Calculated properties

ordered GaSe$_{0.875}$S$_{0.125}$ (space group P3m1) by PET-MAD-S 1.6+D3(BJ) (machine-learned potential) → elastic constant C44 9.69 GPa
NbSiC2 (space group P63mc) by SevenNet-0 (machine-learned potential) (remark: doubtful: it relaxed to a cell whose proportions differ from the given one's by over 8%) → elastic constant C44 65.35 GPa
As$_2$ScV (space group R-3m) by PET-OMat-S (machine-learned potential) → elastic constant C44 73.92 GPa, Poisson's ratio (Hill average) 0.293, longitudinal speed of sound in a polycrystal 5.163 km/s, transverse speed of sound in a polycrystal 2.793 km/s, elastic Debye temperature 352.9 K
FeNi$_6$Pt (space group Fm-3m) by DFT (PBEsol) → elastic constant C44 142.6 GPa, largest spin moment on one atom 2.966 μB, Poisson's ratio (Hill average) 0.305, longitudinal speed of sound in a polycrystal 5.731 km/s, transverse speed of sound in a polycrystal 3.037 km/s, elastic Debye temperature 451.9 K
wurtzite CdO (space group P63mc) by DFT (PBE) → elastic constant C44 18.24 GPa, Poisson's ratio (Hill average) 0.403, longitudinal speed of sound in a polycrystal 4.278 km/s, transverse speed of sound in a polycrystal 1.722 km/s, elastic Debye temperature 224.9 K [experiment: CdO (NaCl structure, Fm-3m): Debye temperature = 255 K (diffraction, divalent-ion scattering factors, X-ray Debye-Waller factors)]
BiCs$_2$I$_6$Li (space group P4/mmm) by PET-OMat-S (machine-learned potential) → elastic constant C44 1.93 GPa
ordered Ge$_{0.125}$Si$_{0.875}$C (space group P3m1) by PET-OMAD-S (machine-learned potential) → elastic constant C44 144.2 GPa
Bi$_6$SeTe$_5$ (space group P3m1) by GFN1-xTB (tight binding) → elastic constant C44 50.74 GPa
As$_5$In$_6$P (space group P3m1) by DFT (PBEsol) → elastic constant C44 23.34 GPa, Poisson's ratio (Hill average) 0.299, Vickers hardness (empirical estimate) 4.007 GPa, longitudinal speed of sound in a polycrystal 4.119 km/s, transverse speed of sound in a polycrystal 2.204 km/s, elastic Debye temperature 242.2 K
NaSSeV (space group P-6m2) by PET-OMAD-S+D3(BJ) (machine-learned potential) → elastic constant C44 50.36 GPa, Poisson's ratio (Hill average) 0.229, longitudinal speed of sound in a polycrystal 5.655 km/s, transverse speed of sound in a polycrystal 3.353 km/s, elastic Debye temperature 435.3 K
Co$_2$Ni$_3$Ru$_3$ (space group P-4m2) by PET-OMat-S (machine-learned potential) → elastic constant C44 142.8 GPa, Poisson's ratio (Hill average) 0.289, longitudinal speed of sound in a polycrystal 5.751 km/s, transverse speed of sound in a polycrystal 3.132 km/s, elastic Debye temperature 454.6 K
Nb2CB (space group R-3m) by SevenNet-l3i5 (machine-learned potential) → elastic constant C44 240.8 GPa, Poisson's ratio (Hill average) 0.269, longitudinal speed of sound in a polycrystal 8.293 km/s, transverse speed of sound in a polycrystal 4.662 km/s, elastic Debye temperature 675.9 K
Pb5Ge7 (space group P3) by PET-OMAD-S (machine-learned potential) → elastic constant C44 15.78 GPa
B2 InPd by DFT (PBE) → elastic constant C44 44.64 GPa, Drude plasma energy (mean over directions) 7.519 eV, resistivity times mean free path, ρλ (mean over directions) 8.934 10⁻¹⁶ Ω m², Poisson's ratio (Hill average) 0.385, longitudinal speed of sound in a polycrystal 3.838 km/s, transverse speed of sound in a polycrystal 1.659 km/s
AgAsCa (space group P6$_3$/mmc), cell parameters taken from SrAgAs by MACE-MPA-0 (machine-learned potential) → elastic constant C44 13.36 GPa, Poisson's ratio (Hill average) 0.279, longitudinal speed of sound in a polycrystal 3.304 km/s, transverse speed of sound in a polycrystal 1.830 km/s, elastic Debye temperature 206.2 K [experiment: unstrained AgAsCa (P-62m): Debye temperature = 278 K (single crystal, calorimetric, low-temperature Cp/T fit with T^3 and T^5 terms)]
MgZnSi2Sb4 (space group I-4) by MACE-MPA-0 (machine-learned potential) → elastic constant C44 21.64 GPa
HfFePdSi2 (space group I-4m2) by PET-OMat-S (machine-learned potential) → elastic constant C44 76.78 GPa, Poisson's ratio (Hill average) 0.310, longitudinal speed of sound in a polycrystal 5.561 km/s, transverse speed of sound in a polycrystal 2.919 km/s, elastic Debye temperature 397.4 K
Ga2PAs (space group P3m1) by PET-OMat-S (machine-learned potential) → elastic constant C44 34.95 GPa, Poisson's ratio (Hill average) 0.240, Vickers hardness (empirical estimate) 6.319 GPa, longitudinal speed of sound in a polycrystal 5.175 km/s, transverse speed of sound in a polycrystal 3.028 km/s, elastic Debye temperature 355.1 K
body-centered cubic V by DFT (r2SCAN) → elastic constant C44 16.55 GPa, Poisson's ratio (Hill average) 0.427, longitudinal speed of sound in a polycrystal 6.052 km/s, transverse speed of sound in a polycrystal 2.162 km/s, elastic Debye temperature 309.0 K [experiment: C44 = 42.6 GPa (cubic, single crystal, 293 K), Poisson's ratio = 0.363 (bcc), longitudinal speed of sound = 6023 m/s (293 K), transverse speed of sound = 2.78 km/s (polycrystal, 295 K, ultrasonic interferometry), Debye temperature = 383 K (A2)]
InP (space group P6$_3$mc), cell parameters taken from InAs by PET-OMat-S+D3(BJ) (machine-learned potential) → elastic constant C44 26.31 GPa, Poisson's ratio (Hill average) 0.159, longitudinal speed of sound in a polycrystal 4.202 km/s, transverse speed of sound in a polycrystal 2.675 km/s, elastic Debye temperature 286.3 K [experiment: unstrained InP (F-43m): Poisson's ratio = 0.36; unstrained InP (zincblende, F-43m): longitudinal speed of sound = 5.13 km/s (300 K), transverse speed of sound = 3.103 km/s (300 K, one of two shear modes), Debye temperature = 321 K (0 K)]
CdZn2Al2O6 (space group R3m) by SevenNet-0 (machine-learned potential) → elastic constant C44 35.43 GPa
O$_6$SnSr$_2$Ta (space group P4/mmm) by MACE-MPA-0 (machine-learned potential) → elastic constant C44 55.34 GPa, Poisson's ratio (Hill average) 0.202, longitudinal speed of sound in a polycrystal 5.200 km/s, transverse speed of sound in a polycrystal 3.177 km/s, elastic Debye temperature 434.7 K
Ga2AlAs3 (space group P3m1) by PET-MAD-S 1.6 (machine-learned potential) → elastic constant C44 35.30 GPa
Mn$_3$Pt (space group Pm-3m) by DFT (PBEsol) (remark: not the ground state) → elastic constant C44 249.1 GPa, largest spin moment on one atom 0.567 μB, Poisson's ratio (Hill average) 0.229, longitudinal speed of sound in a polycrystal 6.543 km/s, transverse speed of sound in a polycrystal 3.878 km/s, elastic Debye temperature 565.2 K [experiment: ordered moment = 3 μB (for Mn, give or take 0.3, at 77 K, by neutron diffraction, on a powder)]